Computed values

According to PET-MAD-S 1.6 (machine-learned potential), YInF6 (P4/mmm) (-0.75% biaxial strain in the (110) plane) has an energy relative to the unstrained cell of 0.916 meV/atom and a mean in-plane stress, positive in tension of -1.038 GPa. At the r2SCAN level, CNNbTa (P31m) shows a computed band gap of 0.0 eV. According to SevenNet-l3i5 (machine-learned potential), BaHf2O6Sr (P4/mmm) (shear strain of +4.5% between the [001] and [110] directions) has an energy relative to the unstrained cell of 7.567 meV/atom and a shear stress of 3.719 GPa. According to LDA, wurtzite AlN (P63mc) has a transverse speed of sound in a polycrystal of 6.177 km/s and an elastic Debye temperature of 942.0 K. As measured, AlN (P63mc) has a transverse speed of sound of 6280 m/s (ceramic) and a Debye temperature of 1150 K (wurtzite). According to PBE+D3(BJ), Mo3S8Ta (Imm2) (under uniaxial strain of +1% in the [010] direction) has a volume of 18 Å³ per atom. At the vdW-DF2 level, Ba2BiO6Ta (Pmm2) ((100) plane strained biaxially by +4.5%, remaining dimensions unchanged) shows an energy relative to the unstrained cell of 32.15 meV/atom and a mean in-plane stress, positive in tension of 5.278 GPa. According to PBEsol, marcasite-type RuSb2 (Pnnm) ((100) plane strained biaxially by -1.5%) has a lattice constant a of 6.021 Å, a lattice constant b of 6.560 Å, a lattice constant c of 3.128 Å, a density of 9.262 g/cm³, a mean distance to the nearest neighbour of 2.595 Å and a shortest distance from Ru to its first shell of neighbours of 2.595 Å. In the lab, RuSb2 (Pnnm) shows a = 5.951, b = 6.674, c = 3.179 Å (diffraction, on the paper's own axes). In the lab, unstrained RuSb2 (loellingite, Pnnm) shows a density of 9.063 g/cm³ (298 K). According to PBEsol, Ba2SrSi6N2O12 (P3) (at 3 GPa) has a hole mass (harmonic mean over directions) of 1.960 m_e. According to PBEsol, NbO8V3 (Cm) (FM spin arrangement) has a magnetic moment of 0.3 μB per atom. According to PBEsol, HfWO4 (Cmmm) has a density of 9.975 g/cm³, a mean distance to the nearest neighbour of 2.025 Å, a lattice constant a of 6.768 Å, a lattice constant b of 6.941 Å, a lattice constant c of 3.022 Å and a mean distance from the W site to its 6 nearest neighbours of 2.034 Å. At the r2SCAN level, BiNb2S4Sb (P-3m1) ((0001) plane strained biaxially by +1%) shows an energy relative to the unstrained cell of 2.683 meV/atom and a mean in-plane stress, positive in tension of 2.047 GPa. At the PET-OMAD-S+D3(BJ) (machine-learned potential) level, a sheet of InTe (remark: without LO-TO splitting) shows a highest zone-center phonon of 209 cm⁻¹. At the optB88-vdW level, OPb3Sn (Pm-3m) shows a volume of 27 Å³ per atom. At the PBEsol level, Ru2FeNi (C2/m) (+2.4% biaxial strain in the (001) plane) shows a longest distance from Fe to its first shell of neighbours of 2.654 Å and a strain normal to the (001) plane of -2.097 %. According to PBE, AgDyO2 (I4_1/amd) has a density of 8.469 g/cm³, a mean distance to the nearest neighbour of 2.334 Å, a lattice constant a of 4.572 Å, a lattice constant c of 11.34 Å and a mean distance from the Dy site to its 6 nearest neighbours of 2.338 Å. At the r2SCAN level, HfCo6Ge4Si2 (P-6m2) (+2% biaxial strain in the (11-20) plane) shows a volume of 13 Å³ per atom. At the HSE06 level, Mg3O7Ti2 (Cmc2_1) ((001) plane strained biaxially by +2.4%) shows a computed smallest direct gap of 4.411 eV. At the PBE level, MnNi2Si (Fm-3m) shows a density of states within about 0.2 eV of the Fermi level of 0.687 states/eV per atom, a mean Fermi velocity of 3.939 10⁵ m/s, a spin polarisation near the Fermi level of -28.67 % and a largest spin moment on one atom of 3.224 μB. According to rev-vdW-DF2, Mo4SeTe7 (P3m1) (under uniaxial strain of -1% in the [1-100] direction) (remark: doubtful) has an electron effective mass of 0.57 electron masses. At the PBE level, Ge2Si2TaW (P4mm) shows a resistivity times mean free path, ρλ (along c) of 58.22 10⁻¹⁶ Ω m². According to GW (G0W0@PBEsol), AlAs2Ga (P3m1) (pressure: 0.5 GPa) has a computed smallest direct gap of 1.319 eV. According to PBEsol, GaN8Sc4Y3 (Pmmm) (under uniaxial strain of -2% in the [100] direction) has a lattice constant a of 3.199 Å, a lattice constant b of 6.512 Å, a lattice constant c of 9.281 Å, a density of 5.397 g/cm³, a mean distance to the nearest neighbour of 2.256 Å and a shortest distance from N to its first shell of neighbours of 2.200 Å. According to PET-OMat-S (machine-learned potential), InN3Y2 (C2/m) has a bulk modulus of 146 GPa. At the r2SCAN level, Al4O8Si (C2/m) (pressure: 1.5 GPa) shows an electron effective mass of 0.42 electron masses.